DFT results

The (010) surface of SrSiN2 (P21/c) (7.3 Å film) was studied in HSE06@PBE, where its calculated band gap equals 3.0 eV. When bulk SrSiN2 (P21/c) is measured, the optical gap is 4.2 eV (roughly, at an unstated temperature).